Calculated properties

* alpha-Y: LDA cell volume per atom 30 Å3/atom [lab value: volume 33.79 Å³/atom (diffraction)]
* wurtzite GaN [P63mc]: PET-OMAD-S+D3(BJ) (machine-learned potential) cell volume per atom 11 Å3/atom [lab value: volume 11.52 Å³/atom (diffraction)]
* WTaC$_2$ [R-3m]: PET-OMAD-S (machine-learned potential) cell volume per atom 11 Å3/atom
* SnSi$_9$C$_2$ [Cm], -3% uniaxial strain parallel to [010]: GGA-PBEsol cell volume per atom 17 Å3/atom
* Ga$_2$In$_2$SSe$_3$ [P3m1], -2% uniaxial strain parallel to [11-20]: SevenNet-0+D3(BJ) (machine-learned potential) cell volume per atom 26 Å3/atom
* rock-salt SnP [Fm-3m]: r²SCAN cell volume per atom 21 Å3/atom
* NbScBa$_2$O$_6$ [Pmm2], (010) biaxial strain, ε = +2.4%: CHGNet 0.3.0 (machine-learned potential) cell volume per atom 15 Å3/atom
* W$_2$TaZrN$_4$ [R-3m]: GGA-PBEsol cell volume per atom 11 Å3/atom
* HfSi2O6 [C2]: PET-MAD-S 1.6 (machine-learned potential) cell volume per atom 15 Å3/atom
* Al$_2$NiRu [Pmmm], ordered, space group P4/mmm, 33% unlike pairs: PW91 cell volume per atom 13 Å3/atom
* Mg2SnO4 [Pbam]: rigid-ion Morse (force field) cell volume per atom 11 Å3/atom
* NbGa3 [I4/mmm]: LDA cell volume per atom 15 Å3/atom [lab value: volume 15.69 Å³/atom (diffraction)]
* Pd3AuSn2 [P-3m1], -1% uniaxial strain along [1-100]: PET-OMat-S (machine-learned potential) cell volume per atom 18 Å3/atom
* epsilon-FeSi-type NiSi: GGA-PBE cell volume per atom 12 Å3/atom [lab value: NiSi (Pnma): volume 12.15 Å³/atom (diffraction)]
* Ge2ZrHfO6 [P4/mmm]: GGA-PBEsol cell volume per atom 14 Å3/atom
* CrSc$_2$KF$_{10}$ [Pmma]: PBE+U cell volume per atom 14 Å3/atom